cubic CaZrF6 in Fm-3m was studied in HSE03, where its calculated E_g equals 9.0 eV.
MgCd4S3Te2 in Cm was studied in HSE06, where its calculated E_g equals 1.0 eV.
Within N12, a (100) film of TaGa2Al (about 11 Å thick ({110} on the underlying tetragonal axes)) is found to have a calculated E_g of 0.0 eV.
a ScIrGa2(110) slab in Cmcm (3.8 Å film) was studied in r²SCAN, where its calculated E_g equals 0.0 eV.
A thin (100)-oriented layer of Pd2AuIn2 (about 11 Å thick (on the ordered crystal's own axes)) was studied in r²SCAN, where its calculated E_g equals 0.0 eV.
wurtzite GaSb was studied in r2SCAN+D3(BJ), where its calculated E_g equals 0.4 eV. When GaSb (P63mc) is measured, the band gap is 0.84 eV (nanostructure, monochromated valence EELS onset).
Within r²SCAN, the (110) surface of HgGeSe in Pmn21 (6.6 Å film) is found to have a calculated E_g of 0.6 eV.
a MgCd4Se2Te3(010) slab in Cm (8.9 Å film) was studied in TM, where its calculated E_g equals 1.8 eV.
an AuSnBi2(100) slab in Pmmn (3.9 Å film) was studied in HSE06, where its calculated E_g equals 0.0 eV.
Ca3Ni2Ga3 in C2/m was studied in HSEsol, where its calculated E_g equals 0.0 eV.
Within HSE06, Hf4IrAu in P4/mmm is found to have a calculated E_g of 0.0 eV.
Within HSE06, Sc4CBiPb in Cmcm is found to have a calculated E_g of 0.0 eV.
Within HISS, KGaPo2 in I4/mcm is found to have a calculated E_g of 1.1 eV.
Mg5Sb in Cmmm was studied in HSE06, where its calculated E_g equals 0.0 eV.
Within r²SCAN, TaSi in Pnma is found to have a calculated E_g of 0.0 eV.
Sr2Cu2ScAlN2 in Imma was studied in SOGGA11, where its calculated E_g equals 0.0 eV.